| crystal | space group | method | volume [Å³/atom] | experiment |
|---|---|---|---|---|
| Si4ONH13 | P1 | r²SCAN+D4 | 11.6 | - |
| Ba2 Cl1 Cu1 O2 | R-3m | r²SCANh | 24.9 | volume 24.99 Å³/atom (diffraction) |
| Ag1 Br3 Cs1 | P63/mmc | DFT (r2SCAN) | 32.3 | - |
| Cl6 Eu2 Sr1 | I4/mmm | DFT (r2SCAN) | 28.1 | - |
| hexagonal FeSn | - | DFT (PBE) | 18.0 | volume 18.15 Å³/atom (diffraction) |
| CuMnF4 | Pmc21 | r²SCAN+rVV10 | 10.6 | - |
| Cu2 O4 Si1 | I-42m | DFT (r2SCAN) | 11.4 | - |
| B1 S3 Sm1 | Pna21 | DFT (PBE) | 20.1 | volume 19.53 Å³/atom (298 K, diffraction) |
| VW2C3 | R-3m | DFT (r2SCAN) | 9.9 | - |
| Li4Ag2Sb4S9 | C2/m | DFT (r2SCAN) | 22.9 | - |
| As2 Cd2 Ra1 | P63/mmc | hybrid DFT (HSE06) | 28.7 | - |
| CrI2 | P312 | r²SCAN+rVV10 | 31.8 | CrI2 (Cmc21): volume 33.43 Å³/atom (diffraction) |
| Au1 Cl4 Pd1 Rb1 | P21/c | r²SCAN+rVV10 | 26.9 | - |
| SrSiF6 | R-3m | PBE0 | 11.9 | - |
| I2 Te1 | Pbca | r²SCAN+rVV10 | 42.0 | - |
| Fe1 K2 Se4 Ti1 | P2/c | DFT (r2SCAN) | 24.1 | - |
| FeCr2S4 | R-3m | DFT (PBE) | 17.9 | FeCr2S4 (Fd-3m): volume 17.83 Å³/atom (diffraction) |
| Fe1 O3 V1 | P63/mmc | r²SCAN+rVV10 | 10.3 | - |
| Fe1 Na1 S2 | P41212 | DFT (r2SCAN) | 22.5 | Fe1 Na1 S2 (I222): volume 22.84 Å³/atom (diffraction) |
| GdAgCuI5 | P-1 | DFT (r2SCAN) | 37.2 | - |
| ilmenite CdTiO3 | - | DFT (r2SCAN) | 11.8 | volume 11.85 Å³/atom (diffraction) |
| F4 Lu1 Na1 | P4/mmm | DFT (r2SCAN) | 12.6 | - |
| CePt4Al4 | I4/m | DFT (r2SCAN) | 19.2 | - |
| Nb3SiC | Cmcm | DFT (r2SCAN) | 14.4 | - |